Calculated properties

When Au3PtGa4 (space group P4/mmm) is calculated with PET-OMat-S (machine-learned potential), the formation energy per atom is -0.17 eV per atom.
We ran DFT-LDA on CaRhZn5 (space group P4/mmm) and found that its formation energy per atom is -0.15 eV per atom.
When HfMgB4 (space group P6/mmm) (1 + 1 superlattice) is calculated with DFT (r2SCAN), the formation energy per atom is -0.60 eV per atom.
When Mn1 P1 Se1 (space group No. 31) is calculated with DFT (PBEsol), the calculated direct band gap is 0.286 eV.
When Bi2 Ge2 S5 (space group No. 164) is calculated with evGW0@PBEsol, the calculated band gap is 0.79 eV.
When ordered Sc0.25Al0.75N (space group No. 156) (-3% biaxial strain in the (0001) plane, other dimensions held) is calculated with DD-r²SCANH, the calculated band gap is 4.70 eV.
We ran DFT (PBEsol) on C2 Cu1 Na1 (space group No. 123) (-0.5% uniaxial strain along [100]) and found that its softest optical mode frequency at q = 0 (negative if unstable) is 93.59 cm^-1.
We ran DFT (PBEsol) on Cu2 La1 Sc1 (space group No. 123) and found that its θD^el is 269.6 K.
We ran optB86b-vdW on Sc2TaNbGe2 (space group P-4m2) and found that its density of states within about 0.2 eV of the Fermi energy is 0.963 states/eV per atom.
When Ga (space group No. 63) (at 3 GPa) is calculated with DFT (PBEsol), the softest optical mode frequency at q = 0 (negative if unstable) is 45.75 cm^-1.
We ran PBEsol+D3(BJ) on Ba1 I1 Lu1 O6 (space group No. 149) (+3% biaxial strain in the (0001) plane, other dimensions held) and found that its E(ε) − E(0) is 22.12 meV per atom and its direction-averaged in-plane stress σip (positive for tension) is 7.109 GPa.
When Al1 Hf1 Ni1 Zn1 (space group No. 216) is calculated with DFT-LDA, the density of states within about 0.2 eV of the Fermi energy is 0.360 states/eV per atom and the average electron speed at the Fermi level is 6.132 10⁵ m/s.
When Cu1 Si1 Y1 (space group No. 187) is calculated with DFT (PBEsol), the cell volume per atom is 18.0 A^3/atom. As measured, Cu1 Si1 Y1 (P63/mmc) has a volume of 18.49 Å³/atom (diffraction).
When antiperovskite Sr3SnO (space group No. 221) is calculated with DFT (r2SCAN), the highest phonon frequency at q = 0 for the cell used in the calculation is 328.5 cm^-1.
We ran DFT (PBEsol) on Co1 Ge1 Si1 (space group No. 11) and found that its mean Ge-site bond distance (CN = 10) is 2.645 Å.
We ran DFT (PBEsol) on Hf1 Mn1 Nb2 (space group No. 71) and found that its softest optical mode frequency at q = 0 (negative if unstable) is 118.5 cm^-1.
When Au1 K2 Li1 S2 (space group No. 12) is calculated with DFT (PBEsol), the calculated direct band gap is 2.010 eV.
We ran r²SCAN+SOC on Hf3NbCN3 (space group Pmmm) (on the lattice of Hf3ZrCN3) and found that its density of states within about 0.2 eV of the Fermi energy is 0.304 states/eV per atom.
When CaMg2Ag3 (space group P4/mmm) is calculated with DFT (PBEsol) (remark: without LO-TO splitting), the highest optical phonon frequency at Γ is 232 cm^-1.
We ran vdW-DF3-opt2 on Ca1 Cl2 N2 (space group No. 12) and found that its bulk modulus K is 11 GPa.
We ran hybrid DFT (HSE06) on Ga7NP6 (space group I-4m2) and found that its softest optical mode frequency at q = 0 (negative if unstable) is 63.92 cm^-1.
We ran DFT (PBEsol) on SrCd2PbTeSe3 (space group Pm) and found that its softest optical mode frequency at q = 0 (negative if unstable) is 32.21 cm^-1, its orientationally averaged electronic relative permittivity εr,∞ is 8.376 and its n∞ (orientational average) is 2.894.
When 2H-Ag (-2% biaxial strain in the (11-20) plane) is calculated with PET-OMat-S (machine-learned potential) (remark: without LO-TO splitting), the highest optical phonon frequency at Γ is 170 cm^-1.
We ran SevenNet-l3i5 (machine-learned potential) on Ga2 Ge1 Sn1 Sr3 (space group No. 44) and found that its bulk modulus K is 35 GPa.